Computed values

Task: estimate the HSE06@PBE result for ordered Ba0.5Ca0.5H2GeO4 (space group I-4).
Answer: theoretical band gap Eg 6.05 eV

Task: estimate the r2SCAN result for ordered Sc0.5In0.5N (space group P4/mmm).
Answer: theoretical band gap Eg 1.01 eV

In the lab, MoSSe (P3m1) shows an optical gap of 1.68 eV (film, 1 layer, photoluminescence).
Task: estimate the PBEsol result for a sheet of MoSSe (space group P-3m1) (3 layers).
Answer: theoretical band gap Eg 0.67 eV

Task: estimate the optB86b-vdW result for Mo2SSe3 (space group P21/m).
Answer: theoretical band gap Eg 0.67 eV

Task: estimate the LDA result for the (110) IrRhAl2 surface (space group P4/mmm) (d_slab = 4.2 Å).
Answer: theoretical band gap Eg 0.00 eV

Task: estimate the r2SCAN+rVV10 result for tetragonal lead(II) titanate (remark: doubtful: it relaxed to a cell whose proportions differ from the given one's by over 8%).
Answer: theoretical band gap Eg 2.04 eV

Q: What does MS2 give for the (10-10) surface of TaV2Nb3N6 (space group P-62m) (13.0 Å film)?
A: The theoretical band gap Eg is 0.00 eV.

Experimentally, bulk HfO2 (monoclinic, P21/c) has a band gap of 5.7 eV.
Q: What does HSE06@PBE give for the (001) surface of HfO2 (space group Pbca) (10.2 Å film)?
A: The theoretical band gap Eg is 5.34 eV.

Task: estimate the PBE result for the (100) AlBP2 surface (space group C2/m) (d_slab = 5.9 Å).
Answer: theoretical band gap Eg 0.00 eV

Task: estimate the HSE06@PBE result for the (001) surface of Ge (space group P43212) (8.8 Å film, hydrogen-capped).
Answer: theoretical band gap Eg 2.02 eV

Q: What does LDA give for LaYB6C6 (space group R3m)?
A: The theoretical band gap Eg is 0.00 eV.

Task: estimate the HSE06@PBE result for the (11-20) MgCdZnO3 surface (space group P3m1) (d_slab = 9.4 Å).
Answer: theoretical band gap Eg 2.23 eV